Simulation summary

Task: estimate the PET-OMat-S (machine-learned potential) result for Ge5Si3 in R3m.
Answer: cell volume per atom 22.4 A^3/atom

Q: What does rev-vdW-DF2 give for zirconium tin sulfide (Zr3SnS8) in Imm2?
A: The cell volume per atom is 22.3 A^3/atom.

When Pt (Fm-3m) at ambient pressure is measured, the volume is 15.09 Å³/atom (diffraction).
Task: estimate the GFN1-xTB (tight binding) result for Pt in Fm-3m (at 16 GPa).
Answer: cell volume per atom 16.1 A^3/atom

Q: What does PBEsol+D3(BJ) give for Ga2AlAs3 in Imm2 (-1.6% uniaxial strain along [010])?
A: The cell volume per atom is 22.0 A^3/atom.

Experimentally, KAuC2N2 (R-3) has a volume of 22.41 Å³/atom (diffraction).
Q: What does SevenNet-0 (machine-learned potential) give for KAuC2N2 in R-3?
A: The cell volume per atom is 24.3 A^3/atom.

In experiments on unstrained Ta2O5 (Pmmm), the volume is 12.73 Å³/atom (diffraction).
Task: estimate the SevenNet-0 (machine-learned potential) result for tantalum oxide (Ta2O5) in Cm (+1.6% uniaxial strain along [001]).
Answer: cell volume per atom 13.3 A^3/atom

When SrC2 (I4/mmm) is measured, the volume is 19.09 Å³/atom (diffraction).
Q: What does PET-OMAD-S (machine-learned potential) give for tetragonal SrC2?
A: The cell volume per atom is 18.4 A^3/atom.

Task: estimate the PBEsol result for tungsten antimonide (WSb2) in Pnnm.
Answer: cell volume per atom 22.6 A^3/atom

Q: What does PBEsol give for Pb3ZrTi2O9 in P4mm (-1% biaxial strain in the (001) plane)?
A: The cell volume per atom is 13.1 A^3/atom.

Q: What does PET-OMAD-S (machine-learned potential) give for CuAu-ordered Ga2PAs (+1% biaxial strain in the (100) plane)?
A: The cell volume per atom is 21.7 A^3/atom.

Task: estimate the GFN1-xTB (tight binding) result for WSSe in R3m (-0.75% biaxial strain in the (0001) plane).
Answer: cell volume per atom 17.3 A^3/atom

Task: estimate the PET-OMat-S (machine-learned potential) result for RuNiAg2 in P4/mmm.
Answer: cell volume per atom 15.0 A^3/atom

Q: What does PBEsol give for TaSF2 in P4/mmm (-1% biaxial strain in the (001) plane)?
A: The cell volume per atom is 18.8 A^3/atom.

Experiment gives LiF (Fm-3m) at ambient pressure a volume of 8.17 Å³/atom (diffraction).
Task: estimate the WC result for rock salt LiF (at 5 GPa).
Answer: cell volume per atom 7.8 A^3/atom

Task: estimate the EAM (force field) result for CoAgCuPd in P3m1 (+2.4% biaxial strain in the (0001) plane).
Answer: cell volume per atom 16.0 A^3/atom

Q: What does r2SCAN give for Sn3PbSeS3 in Pm-3m?
A: The cell volume per atom is 25.8 A^3/atom.

Task: estimate the r2SCAN result for ZnCdSeTe in Pmm2 (-2.4% biaxial strain in the (100) plane).
Answer: cell volume per atom 27.7 A^3/atom

In the lab, SrRuO3 (Pnma) shows a volume of 12.08 Å³/atom (diffraction).
Q: What does PBEsol give for strontium ruthenium oxide (SrRuO3) in Cmcm?
A: The cell volume per atom is 11.9 A^3/atom.

Q: What does SevenNet-0 (machine-learned potential) give for indium gallium aluminum nitride (In3Ga2Al3N8) in P3m1?
A: The cell volume per atom is 12.9 A^3/atom.

Measurements on NaH (Fm-3m) find a volume of 14.53 Å³/atom (diffraction).
Task: estimate the SevenNet-l3i5 (machine-learned potential) result for sodium hydride (NaH) in Fm-3m.
Answer: cell volume per atom 14.0 A^3/atom

Task: estimate the PBE result for the Dy-La-Cr compound DyLaCr10 in Immm.
Answer: cell volume per atom 16.3 A^3/atom

Task: estimate the LDA result for BiSbSe2Te in R3m (+2.4% biaxial strain in the (0001) plane).
Answer: cell volume per atom 28.8 A^3/atom

Experiment gives BaGeP2O8 (C2/m) a volume of 12.95 Å³/atom (293 K, diffraction).
Task: estimate the MACE-MPA-0 (machine-learned potential) result for yavapaiite-type BaGeP2O8 in C2/m.
Answer: cell volume per atom 13.8 A^3/atom

In experiments on Sc5Sn3 (P63/mcm), the volume is 22.85 Å³/atom (diffraction).
Q: What does PW91 give for the Sc-Sn compound Sc5Sn3 in P63/mcm?
A: The cell volume per atom is 23.7 A^3/atom.

Q: What does MACE-MPA-0 (machine-learned potential) give for the Pd-Ag-Sn compound PdAg5Sn2 in Pmm2 (+3% biaxial strain in the (100) plane)?
A: The cell volume per atom is 19.4 A^3/atom.

Q: What does WC give for cesium gold bismuth bromide (Cs2AuBiBr6) in P4/mmm (at 3 GPa)?
A: The cell volume per atom is 33.2 A^3/atom.

Q: What does PBEsol give for the In-Sn compound In5Sn in C2/m (-1.5% biaxial strain in the (010) plane)?
A: The cell volume per atom is 25.6 A^3/atom.

Task: estimate the MACE-MPA-0 (machine-learned potential) result for platinum nickel silicide (PtNiSi2) in Pmn21.
Answer: cell volume per atom 13.8 A^3/atom

Task: estimate the MACE-MPA-0 (machine-learned potential) result for the Ta-W-Co compound Ta2WCo9 in R3m.
Answer: cell volume per atom 12.0 A^3/atom

Q: What does PBE give for magnesium cadmium zinc oxide (Mg2CdZn5O8) in R3m?
A: The cell volume per atom is 12.8 A^3/atom.

Q: What does LAK give for the Mg-Tl-Ga compound Mg10TlGa in C2 (-1.5% biaxial strain in the (001) plane)?
A: The cell volume per atom is 21.6 A^3/atom.

Task: estimate the GFN1-xTB (tight binding) result for the Ru-Ni compound Ru11Ni in P-6m2.
Answer: cell volume per atom 14.0 A^3/atom